[PBEsol] MgZnPI [P3m1], +1.6% biaxial strain in the (0001) plane, other dimensions held: energy relative to the unstrained cell = 4.147 meV/atom, mean in-plane stress, positive in tension = 1.530 GPa
[LDA] PtSn4 [Ccce], -2.4% biaxial strain in the (001) plane: volume = 22 Å³/atom; vs measured: unstrained PtSn4 (Ccce): volume = 23.39 Å³/atom (diffraction)
[PBEsol] tetragonal TaAs [I41md, No. 109], under biaxial strain of -1.5% in the (110) plane: energy relative to the unstrained cell = 10.91 meV/atom, mean in-plane stress, positive in tension = -7.060 GPa
[r2SCAN+D3(BJ)] monoclinic ordered Cd0.5Hg0.25Zn0.25Se [Cm, No. 8] (remark: doubtful: it includes the strain energy of another functional's geometry): formation energy = -0.6 eV/atom
[CHGNet 0.3.0 (machine-learned potential)] rhombohedral VLi8O6 [R-3, No. 148], under biaxial strain of +2.25% in the (0001) plane, other dimensions fixed: energy relative to the unstrained cell = 5.462 meV/atom, mean in-plane stress, positive in tension = 4.294 GPa
[PET-OMat-S (machine-learned potential)] hexagonal RuSi [P63/mmc, No. 194]: energy relative to the P213 structure = 231.5 meV/atom
[GFN1-xTB (tight binding)] δ′-Ti2N, under biaxial strain of -2.4% in the (001) plane: energy relative to the unstrained cell = 10.08 meV/atom, mean in-plane stress, positive in tension = -6.212 GPa
[SevenNet-l3i5 (machine-learned potential)] orthorhombic CuMg2O3 [Immm, No. 71]: volume = 10 Å³/atom
[PET-OMAD-S (machine-learned potential)] tetragonal AlTlSb2 [P-4m2, No. 115], shear strain of +4.5% between the [100] and [001] directions (remark: without LO-TO splitting): highest zone-center phonon frequency = 295 cm-1
[CHGNet 0.3.0 (machine-learned potential)] rhombohedral Al3In2Sc2N7 [R3m, No. 160], under biaxial strain of -3% in the (0001) plane: volume = 10 Å³/atom
[PBEsol] trigonal NbTa2Ti3C6 [P3m1, No. 156], under biaxial strain of +1.6% in the (0001) plane: lattice constant a = 3.146 Å, lattice constant c = 14.97 Å, density = 8.674 g/cm³, mean distance to the nearest neighbour = 2.197 Å, shortest distance from Nb to its first shell of neighbours = 2.216 Å, longest distance from Nb to its first shell of neighbours = 2.221 Å
[SevenNet-l3i5 (machine-learned potential)] trigonal Sc3Y2BN6 [P3m1, No. 156]: volume = 12 Å³/atom
[PBEsol] trigonal Al3P2As [P3m1, No. 156]: hole mass (harmonic mean over directions) = 0.307 m_e, shear modulus (Hill average) = 43.61 GPa, Young's modulus (Hill average) = 111.1 GPa, elastic constant C11 = 148.6 GPa, elastic constant C12 = 52.98 GPa
[rev-vdW-DF2] trigonal MoPtSeTe3 [P3m1, No. 156]: formation energy = -0.2 eV/atom
[PBE] HfNI, sheet: lowest optical phonon at the zone centre (negative if imaginary) = 59.85 cm⁻¹
[HSE06] Sc3InAl2N6 [Amm2], on the lattice of Sc3GaAl2N6: theoretical smallest direct gap = 2.721 eV
[WC] monoclinic Ge2Sc2S2Te3 [Cm, No. 8], pressure: 6 GPa: theoretical smallest direct gap = 0.222 eV
[HSE06@PBE] Ga2AlPAs2 [I-4m2], -1.2% biaxial strain in the (100) plane: theoretical band gap = 1.9 eV
[PBE] MgSiSb2 [R-3m]: volume = 24 Å³/atom
[PBEsol] perovskite SnBaO3, under biaxial strain of -1% in the (111) plane: lattice constant a = 4.105 Å, density = 7.302 g/cm³, mean distance to the nearest neighbour = 2.219 Å, shortest distance from Sn to its first shell of neighbours = 2.052 Å, longest distance from Sn to its first shell of neighbours = 2.052 Å, strain normal to the (111) plane = 0.638 %; vs measured: unstrained SnBaO3 (Pm-3m): density = 7.24 g/cm³; unstrained SnBaO3 (cubic perovskite, Pm-3m): a = 4.112 Å
[TPSS] hexagonal NbP [P-6m2, No. 187] (remark: doubtful): density of states within about 0.2 eV of the Fermi level = 0.234 states/eV per atom
[LDA] Ge2BiGaTe5 [P3m1], -4.5% biaxial strain in the (0001) plane, other dimensions held: energy relative to the unstrained cell = 37.74 meV/atom, mean in-plane stress, positive in tension = -5.679 GPa
[PBEsol] tetragonal Zr3Sr2BaO9 [P4/mmm, No. 123]: density = 5.656 g/cm³, mean distance to the nearest neighbour = 2.239 Å, lattice constant a = 4.150 Å, lattice constant c = 12.45 Å, mean distance from the Zr site to its 6 nearest neighbours = 2.075 Å
[MACE-MPA-0 (machine-learned potential)] NiSi2 [Fm-3m]: bulk modulus = 164 GPa
[PBEsol] orthorhombic Al2GaAsSb2 [Imm2, No. 44], pressure: 6 GPa (remark: without LO-TO splitting): highest zone-center phonon frequency = 389 cm-1
[PBE] rhombohedral ordered Si0.5Ge0.5 [R-3m, No. 166], under biaxial strain of +2% in the (10-10) plane: lowest optical phonon at the zone centre (negative if imaginary) = 87.64 cm⁻¹
[PBEsol] HfSnSi2O8 [Pmmm], on the lattice of SnGeSi2O8: theoretical smallest direct gap = 2.487 eV
[HSE06] cubic SrVO3 [Pm-3m] (remark: doubtful): largest spin moment on one atom = 1.065 μB
[SevenNet-0 (machine-learned potential)] Ge3As4 [P63]: bulk modulus = 42 GPa
[rSCAN] trigonal SnWS4 [P3m1, No. 156]: density of states within about 0.2 eV of the Fermi level = 0.217 states/eV per atom
[PET-MAD-S 1.6 (machine-learned potential)] trigonal ordered In0.5Al0.5N [P3m1, No. 156], under biaxial strain of +1% in the (10-10) plane: energy relative to the unstrained cell = 2.742 meV/atom, mean in-plane stress, positive in tension = 3.334 GPa
[WC] hexagonal ordered KCd0.5Zn0.5Bi [P-6m2, No. 187]: volume = 34 Å³/atom